Calculated properties

| Compound | Symmetry | measured | Functional | Volume per atom [Å³/atom] |
|---|---|---|---|---|
| SrCa7Sn16O40 | Fmm2 | - | HSE06 hybrid DFT | 14.3 |
| monoclinic lithium copper oxide (Li₃Cu₂O₄) | C2/m, monoclinic | volume 9.74 Å³/atom (diffraction) | r2SCAN meta-GGA | 9.7 |
| orthorhombic Ga₃SiCN₃ | Pmn2₁, orthorhombic | - | HSE06+D3 | 10.8 |
| alpha-lithium gallium oxide | - | LiGaO2 (Pna21): volume 10.75 Å³/atom (diffraction) | HSE06+D3 | 8.5 |